| compound | symmetry | system | method | remark | result | lab value |
|---|---|---|---|---|---|---|
| ordered In0.25Al0.75As | Cm | (010) surface plane, film 6.1 angstroms in thickness | GGA-PBEsol | - | electron affinity 4.98 eV | - |
| SnO2 | P3121 | (0001) surface plane, film 8.3 angstroms in thickness | MACE-MPA-0 (machine-learned potential) | - | surface energy 0.30 J/m² | - |
| Sn2Au7Cs4 | R-3m | - | LAK | - | density of states within about 0.4 eV of the Fermi level 0.242 states/eV per atom | - |
| rock-salt MgS | Fm-3m | neutral S monovacancy (V_S), Mg-rich case, periodic cell with 32 atoms | PBE+D3(BJ) | doubtful: it includes the strain energy of another functional's geometry | formation energy 1.48 eV | - |
| Nb2W3Mo2 | C2/m | (100) surface, 4.9 Å film | LDA | - | density of states within about 0.2 eV of the Fermi level 1.387 states/eV per atom | - |
| HfZrS4 | P21/c | (010) surface, 12.5 Å film | HSE06@PBE | - | electron affinity 5.01 eV | - |
| LaLuB8 | Pmc21 | - | MACE-MPA-0 (machine-learned potential) | - | formation energy -0.57 eV per atom | - |
| BN | P-6m2 | sheet, 3 layers | GGA-PBEsol | doubtful: it includes the strain energy of another functional's geometry | cleavage energy 0.03 J/m² | - |
| SnSi5C6 | P3m1 | neutral Si interstitial (Si_i), supercell size: 48 atoms, reference: pure elements | PET-OMat-S (machine-learned potential) | - | formation energy 6.08 eV | - |
| B2PAs | P-4m2 | neutral B monovacancy (V_B), supercell size: 32 atoms, reference: pure elements | GGA-PBEsol | - | formation energy 3.04 eV | - |
| CoMo2S4 | C2/m | - | PET-OMat-S (machine-learned potential) | - | volume 15.3 Å³ per atom | volume 15.82 Å³/atom (diffraction) |
| CaC2 | Cmcm | (001) surface plane, film 7.1 angstroms in thickness | LDA | - | surface energy 1.84 J/m² | - |